First-principles data

[DFT-r2SCAN] CoAl2 in I4/mmm, (001) surface, 16.6 Å film: surface energy = 1.82 J/m²
[PET-OMat-S (machine-learned potential)] trigonal HfZrTiN₃ in P3m1, neutral vacant Zr site (VZr), 24-atom supercell, referenced to the pure elements: formation energy = 2.61 eV
[MS2] monoclinic ordered TiGe₀.₂₅Si₁.₇₅ in C2, Hf atom occupying a Ti lattice site (HfTi) (next to 10 Si), doped with 25% hafnium: density of states within about 0.4 eV of the Fermi level = 0.339 states/eV per atom
[DFT-r2SCAN] alpha-moly disilicide in I4/mmm: formation energy = -0.47 eV per atom [experimental value: formation enthalpy -132 kJ/mol (298 K, Knudsen effusion)]
[DFT-r2SCAN] cubic ordered Zr₀.₂₅Ti₀.₇₅N in Pm-3m: lattice constant a = 4.350 Å
[HSE06@PBE] low cristobalite (silicon(IV) oxide): calculated band gap = 7.56 eV [experimental value: SiO2 (amorphous): band gap 8.8 eV (photoconductivity threshold taken as the gap)]
[DFT (LDA)] monoclinic Cd₃SSe₂ in Cm, neutral vacant Cd site (VCd) (site 5 of 6), 24-atom simulation cell (remark: doubtful: the moment doesn't fit the electron count, so bands are partly filled on this k-mesh): calculated widest gap near the Fermi level = 0.594 eV, calculated gap between filled and empty levels = 0.000 eV
[DFT-PBEsol] Sn3SiS8, neutral S vacancy (site 2 of 3) in a sheet, 24-atom cell (remark: doubtful): ionization potential = 5.76 eV
[DFT-PBEsol] ordered Mg₀.₅Zn₀.₅Br₂, two-dimensional crystal: calculated band gap = 3.55 eV
[DFT-PBE] B1 hafnium(IV) carbide(110) surface, 9.7 Å thick film (remark: doubtful: it includes the strain energy of another functional's geometry): surface energy = 3.78 J/m² [experimental value: HfC (phase not stated): mean surface energy 2.13 J/m² (1723 K, multiphase equilibrium)]
[DFT-r2SCAN] trigonal GaSb (gallium(III) antimonide) in P3m1, neutral antisite Ga on the Sb sublattice (GaSb), 36-atom simulation cell: mean outward shift of the defect site's first shell of neighbours = -0.166 Å, largest shift of a host atom = 0.176 Å
[SevenNet-l3i5 (machine-learned potential)] monoclinic ordered GeSe₀.₅Te₀.₅ in Cm: shear modulus (Hill average) = 14.71 GPa, Young's modulus (Hill average) = 38.02 GPa, Poisson's ratio (Hill average) = 0.292
[PBE+D3(BJ)] orthorhombic SrHfTe₆ in Amm2, two-dimensional crystal, 1 layer thick (remark: doubtful): work function = 5.02 eV
[DFT (LDA)] AgCu2 in P-3m1, (10-10) surface, 4.7 Å film (remark: doubtful: it includes the strain energy of another functional's geometry): surface energy = 1.57 J/m²
[DFT (LDA)] trigonal Mg₂ZnO₃ in P-3m1, Al atom occupying a Zn lattice site (AlZn), doped with 12.5% aluminum: calculated widest gap near the Fermi level = 2.646 eV, calculated gap between filled and empty levels = 0.000 eV
[PET-OMat-S (machine-learned potential)] monoclinic ordered Mg₃Sb₀.₅PAs₀.₅ in C2/m: volume = 23.9 Å³ per atom
[DFT (LDA)] tetragonal Ag₂HgSiTe₄(100) surface in I-42m, 6.2 Å thick film: calculated smallest direct gap = 0.927 eV
[DFT (LDA)] α-titanium(0001) surface in P6₃/mmc, 13.9 Å thick film (remark: doubtful: it includes the strain energy of another functional's geometry): surface energy = 2.17 J/m² [experimental value: Ti (P63/mmc): mean surface energy 1.7 J/m²]
[vdW-DF-C09] TiGe2O6 in C2/c: hole mass (harmonic mean over directions) = 2.108 m_e
[DFT-PBE] Fe, (001) film, about 13 Å thick, with Ta for the outermost Fe: work function = 4.84 eV
[DFT-r2SCAN] trigonal Hf₃Ti₂SiC₆ in P31m (remark: doubtful: it includes the strain energy of another functional's geometry): energy of mixing from HfSiC2 and HfTiC2 in the P3m1 structure = 48.36 meV/atom
[DFT-PBEsol] monoclinic ordered Ge₀.₅Si₂.₅N₄ in Pm, C atom occupying a N lattice site (CN) (site 5 of 8), doped with 12.5% carbon: net spin moment of the cell = 1 μB, largest spin moment on one atom = 0.339 μB
[PBE+D3(BJ)] trigonal TiPtSSe₃ in P3m1: lattice constant a = 3.603 Å, lattice constant c = 10.73 Å
[optB88-vdW] trigonal In₃PSb₂ in P3m1, Hg atom occupying an In lattice site (HgIn) (next to 4 Sb), 1 in every 12 substituted (remark: doubtful: it includes the strain energy of another functional's geometry): substitution energy = 0.50 eV
[DFT-r2SCAN] monoclinic ordered In₀.₇₅Ga₀.₂₅P₀.₁₂₅As₀.₈₇₅ in Pm, Zn atom occupying a Ga lattice site (ZnGa) (next to 3 As and 1 P), 1 in every 4 substituted: lattice constant a = 5.960 Å, lattice constant b = 4.204 Å, lattice constant c = 16.96 Å, mean distance from the doped site to its 4 nearest neighbours = 2.469 Å, change in volume per atom = -0.243 %
[PET-OMat-S (machine-learned potential)] WC-type molybdenum monophosphide: formation energy = -0.68 eV per atom
[DFT-r2SCAN] orthorhombic La₂GaAl₂As(010) surface in Imm2, 8.7 Å thick film: work function = 3.19 eV
[DFT-PBE] tetragonal GeS₂ (germanium disulphide) in I-42d: lattice constant a = 5.783 Å, lattice constant c = 9.104 Å [experimental value: a = 5.48, c = 9.14 Å (II)]
[HSE06@PBE] theta-Al2O3 in C2/m, (100) surface, 17.3 Å film: ionization potential = 8.20 eV
[DFT-PBE] CaInAlO4 in R3m, (11-20) surface, 6.8 Å film: calculated smallest direct gap = 2.132 eV
[DFT (LDA)] W3MoS8 in Pmm2, Se substituting for S (site 1 of 4), 1 in 16: calculated widest gap near the Fermi level = 0.755 eV, calculated gap between filled and empty levels = 0.755 eV [experimental value: Mo0.25W0.75S2 (alloy, P63/mmc): band gap 2.27 eV (1 layer, 300 K, scanning tunnelling spectroscopy)]
[DFT-PBE] tetragonal HfGeSi₄N₈ in I-4, neutral vacant Si site (VSi), 28-atom supercell, referenced to the pure elements (remark: doubtful: it includes the strain energy of another functional's geometry): formation energy = 9.52 eV